Crystal & Space group & measured & Method & E$_{form}$ [eV/atom] \\
\hline
orthorhombic RbPdTlP$_{2}$ & Cmcm & - & r2SCAN & -0.40 \\
HoFeO3 & Pnma & formation enthalpy = -1364 kJ/mol (298.15 K, solid-state electrochemical cells and DSC) & r2SCAN & -2.85 \\